In(10-10) surface [P6_3/mmc, No. 194], 14.5 Å slab; DFT (PBEsol); work function Φ: 3.9 eV; vs lab value: In (I4/mmm): work function = 4.09 eV (polycrystal, photoelectric effect)
TaWGe2Si2, (100) surface slab, about 8 Å thick, orientation given in the ordered crystal's axes, with platinum in place of the outermost germanium; DFT (PBEsol); work function Φ: 4.9 eV
MoReSe4 [Cm, No. 8], two-dimensional structure, 1L nanosheet; DFT (r2SCAN); work function Φ: 4.5 eV
bcc Mo(110) surface, 11.2 Å slab; r2SCAN+SOC; work function Φ: 4.5 eV; vs lab value: work function = 4.95 eV ((110) face)
NiSi(110) surface [Pmmn, No. 59], 6.6 Å slab; DFT (r2SCAN); work function Φ: 4.9 eV; vs lab value: NiSi (Pnma): work function = 4.84 eV
rock-salt SnSe(110) surface [Fm-3m, No. 225], 14.7 Å slab; WC; work function Φ: 4.1 eV; vs lab value: SnSe (Pnma): work function = 3.9 eV
YSb, (001) film, about 12 Å thick, with Lu for the outermost Y; DFT (PBE); work function Φ: 4.2 eV
ordered Hf0.5Zr0.5, (11-20) surface slab, about 10 Å thick, with lithium in place of the outermost hafnium; AM05; work function Φ: 2.6 eV
Mo3CrN4(10-10) surface [P-3m1, No. 164], 4.9 Å slab; DFT (PBEsol) (remark: doubtful); work function Φ: 4.9 eV
Fe(111) surface [Fm-3m, No. 225], 9.8 Å slab; DFT (PBEsol) (remark: doubtful); work function Φ: 5.3 eV; vs lab value: Fe (bcc, Im-3m): work function = 4.81 eV (single crystal, (111) face, photoemission)
Ag2Cd(001) surface [Immm, No. 71], 18.0 Å slab; optB88-vdW; work function Φ: 4.4 eV
TiNb4AlC2(11-20) surface [P-6m2, No. 187], 6.1 Å slab; vdW-DF-cx; work function Φ: 3.1 eV
PdNiGeSi(001) surface [P2_1/m, No. 11], 6.0 Å slab; DFT (PBE); work function Φ: 4.5 eV
TaTe4, (110) surface slab, about 9 Å thick, with sulfur in place of the outermost tellurium; DFT (PBEsol); work function Φ: 4.3 eV
auricupride (AuCu3), (111) surface, 8.6 Å slab; MS2; work function Φ: 5.0 eV
As [Cmce], sheet, 4 layers; DFT-LDA; work function Φ: 4.4 eV; vs lab value: As (R-3m): work function = 3.75 eV (polycrystal, not well substantiated, photoelectric)
rock-salt SnTe(110) surface [Fm-3m, No. 225], 11.3 Å slab; DFT-LDA; work function Φ: 4.6 eV; vs lab value: SnTe (Fm-3m): work function = 5.1 eV (8e+20 carriers per cm³, p-type, from Al-Al2O3-SnTe junction, tunnelling)
2-MnP4(010) surface, 21.4 Å slab; DFT (PBEsol) (remark: doubtful); work function Φ: 5.2 eV
Sc3CoC4(100) surface [Immm, No. 71], 5.1 Å slab; DFT (PBEsol); work function Φ: 3.9 eV
Ti, (0001) film, about 9 Å thick; DFT (PBE); work function Φ: 4.4 eV
C49-TiSi2(001) surface, 8.8 Å slab; DFT (PBE); work function Φ: 4.5 eV; vs lab value: TiSi2 (Fddd): work function = 3.95 eV
MoSn2(0001) surface [P6_222, No. 180], 12.3 Å slab; hybrid DFT (HSE06); work function Φ: 4.0 eV
YSc5N6(100) surface [C2/m, No. 12], 14.6 Å slab; DFT (PBE); work function Φ: 2.9 eV
RuCoGeSi [P21], (100) surface, 13.9 Å film; DFT (r2SCAN) (remark: doubtful); work function Φ: 4.4 eV